With DFT-r2SCAN, we obtain for B4C in Cm a calculated band-gap energy of 3.22 eV. As measured, B4C (R-3m) has a band gap of 2.09 eV (boron carbide, exact stoichiometry not stated; later revised value). Calculations on RbSO2F in P21/m with rev-vdW-DF2 yield a crystallographic density D<sub>x</sub> of 2.94 g/cm^3 and a decomposition energy (negative if stable) of 10 meV per atom. With DFT-r2SCAN, we obtain for the titanium gallium carbide Ti<sub>3</sub>Ga<sub>3</sub>C in Fd-3m, No. 227 a crystallographic density D<sub>x</sub> of 6.17 g/cm^3, a decomposition energy (negative if stable) of 118 meV per atom, an atomization energy per atom of 4.89 eV per atom and a DOS at the Fermi level of 0.52 per eV per atom. With an independent-particle absorption spectrum (r²SCAN, shifted to HSE06's gap), we obtain for calcite-type InBO3 in R-3c (gap: HSE06, wavelength: 589, thickness: 500) a calculated offset of the absorption edge above E<sub>g</sub> of 0.53 eV, a refractive index n (λ = 589 nm) of 1.81 and a birefringence (λ = 589 nm) of 0.082. Experiment gives it a refractive index of 1.7756 (at 589.3 nm, along c, minimum-deviation prism). Calculations on rosiaite-type CaSb<sub>2</sub>O<sub>6</sub> with DFT-r2SCAN yield a crystallographic density D<sub>x</sub> of 5.23 g/cm^3, a decomposition energy (negative if stable) of -79 meV per atom and an atomization energy per atom of 4.73 eV per atom. With r²SCAN+rVV10, we obtain for a (110) slab of RhZn<sub>6</sub> intermetallic in Cmmm, No. 65 a vacuum work function of 4.25 eV. With DFT-r2SCAN, we obtain for Mg2Ge2AsP3 in C2 a crystallographic density D<sub>x</sub> of 3.31 g/cm^3, a decomposition energy (negative if stable) of 9 meV per atom and an atomization energy per atom of 3.41 eV per atom. With DFT-r2SCAN, we obtain for the (01-15) surface of Lu3Fe7Co2 in R-3m an E<sub>surf</sub> of 1.99 J m-2. With DFT-r2SCAN, we obtain for the scandium vanadium oxide Sc<sub>3</sub>VO<sub>6</sub> in R-3, No. 148 a lowest optical phonon frequency at Γ of 149 cm^-1. Calculations on the titanium niobium carbide TiNb<sub>2</sub>C<sub>2</sub> in C2/c, No. 15 with DFT-r2SCAN yield a heat of formation of -0.70 eV per atom. With Boltzmann equation in the hybrid HSE06, we obtain for CuGa<sub>3</sub>As<sub>2</sub>Se<sub>2</sub> in P-4m2, No. 115 a wave-like tunneling fraction of κ<sub>L</sub> at 300 K from the Boltzmann transport equation with HSE06 of 1.00 %, an anisotropy factor κ<sub>lat</sub>(max)/κ<sub>lat</sub>(min) at T = 300 K from the BTE with the HSE06 hybrid functional of 1.88, a LTC in the most thermally resistive direction at 300 K from the phonon Boltzmann equation at the HSE06 level of 6.10 W/(m K), a HSE06 mean relative line width of the phonon modes at 300 K from the Peierls-Boltzmann equation of 1.20 %, an orientationally averaged κ<sub>ph</sub> at T = 300 K from the BTE with HSE06 force constants of 9.69 W/(m K) and a directionally averaged HSE06 κ<sub>L</sub> at 300 K with 20 nm grains of 2.5 W/(m K). Calculations on AgAsO4 in C2/c with r²SCAN+U yield a BTE-calculated LTC along the a axis at 300 K using r2SCAN+U of 13.26 W/(m K), a κ<sub>lat</sub>,b (300 K, BTE, r²SCAN+U) of 4.40 W/(m K), a c-axis lattice thermal conductivity at 300 K from the Boltzmann transport equation with r2SCAN+U of 10.47 W/(m K), a lattice thermal conductivity along the most conductive direction at 300 K (BTE, r2SCAN+U) of 13.69 W/(m K), a thermal-conductivity-weighted median phonon mean free path Λ<sub>50</sub> at 300 K (Boltzmann transport, r2SCAN with Hubbard U) of 41.0 nm and an average lattice thermal conductivity of the isotopically pure crystal at 300 K (BTE, r2SCAN+U) of 9.30 W/(m K). Calculations on Ti<sub>2</sub>CN in R-3m, No. 166 with isotropic Eliashberg theory in PBEsol yield a superconducting T<sub>c</sub> within the isotropic approximation to Eliashberg theory of 1.5 K. With DD-r²SCANH with spin-orbit coupling, we obtain for the lead lanthanum oxide Pb<sub>4</sub>La<sub>2</sub>O<sub>7</sub> in P-1, No. 2 a calculated band-gap energy of 3.66 eV. Calculations on Ba<sub>2</sub>TiOF<sub>6</sub> in C2/m, No. 12 with r²SCAN+U+rVV10 yield an elastic shear modulus of 23 GPa and a tensile modulus of 61 GPa. With DFT-HSE06, we obtain for Al<sub>2</sub>TeS<sub>2</sub> in I4<sub>1</sub>md, No. 109 a calculated band-gap energy of 3.56 eV.